Simulation summary

Task: estimate the vdW-DF-cx result for nickel tantalate (NiTa<sub>2</sub>O<sub>6</sub>) (P4<sub>2</sub>/mnm).
Answer: spin moment of Ni 1.52 μB
In experiments on NiTa2O6 (P42/mnm), the ordered moment is 1.93 μB (tri-rutile, for Ni, 2 K, neutron powder diffraction).

Task: estimate the PET-OMat (a learned potential that was trained on PBE), at its own relaxed structure and not DFT's result for Ge2 Hf3 (P4/mbm).
Answer: volume 19.0 Å³ per atom